First-principles data

| formula | symmetry | system | method | remark | result | observed |
|---|---|---|---|---|---|---|
| C10H10Br2N2Pd | C2/m | -2% biaxial strain in the (100) plane | PBEsol+DMFT | - | largest lasting moment of a d shell in the paramagnet 0.017 μB; largest instantaneous moment of a d shell 0.819 μB | - |
| TaFe6Zn | P4/mmm | - | PET-OMat-S (machine-learned potential) | - | lowest optical phonon at the zone centre (negative if imaginary) 103.8 cm⁻¹ | - |
| Fe2ZnSi | P4/mmm | +4.5% uniaxial strain along [001] | TM | - | calculated band gap 0.00 eV | - |
| Ag8SbP2 | C2/m | on the lattice of Pd8SbP2 | hybrid DFT (HSE06) | - | calculated band gap 0.00 eV | - |
| CrRh6Sn | P4/mmm | - | MS1 | - | density of states within about 0.2 eV of the Fermi level 0.682 states/eV per atom; spin polarisation near the Fermi level 19.80 %; largest spin moment on one atom 2.015 μB | - |
| CaB2F8 | P-3m1 | -0.8% biaxial strain in the (0001) plane | rev-vdW-DF2 | - | volume 12.4 Å³/atom | unstrained CaB2F8 (Pbca): volume 12.56 Å³/atom (diffraction) |
| NbRuCoPt | Pmmm | - | DFT (r2SCAN) | - | longest distance from Nb to its first shell of neighbours 2.733 Å | - |
| TiV2N | P4/nmm | on the lattice of ZrV2N | OFR2 | - | calculated band gap 0.00 eV | - |
| WPtNi2Ge2 | P4mm | - | PET-OMat-S (machine-learned potential) | - | lowest optical phonon at the zone centre (negative if imaginary) 73.55 cm⁻¹ | - |
| Sr2FeAsO6 | I4/m | spins alternating (001) planes | hybrid DFT (HSE06) | - | net moment 0.00 μB/atom | - |
| Ca2Cd3Cu2 | C2/m | +0.8% biaxial strain in the (001) plane | DFT (r2SCAN) | - | volume 21.9 Å³/atom | - |
| C14H10P2 | P2_1/c | - | r2SCAN+D3(BJ) | - | density 1.390 g/cm³; mean distance to the nearest neighbour 1.205 Å; lattice constant a 11.63 Å; lattice constant b 6.549 Å; lattice constant c 7.826 Å; β of the conventional cell 105.8 ° | - |
| NbNO2F6 | C2/m | - | HSE06+D3(BJ) | - | calculated band gap 5.96 eV | - |
| cadmium hafnate (CdHfO3) | R32 | R3 order with 12% unlike pairs | DFT (r2SCAN) | - | energy relative to the R-3 order 180.5 meV/atom | - |
| H8Ni3P2O12 | P2_1/c | - | DFT (r2SCAN) | without LO-TO splitting | top optical phonon 3350 cm-1 | - |
| PbBi2S4 | R-3m | - | evGW@r2SCAN | - | calculated band gap 1.27 eV | - |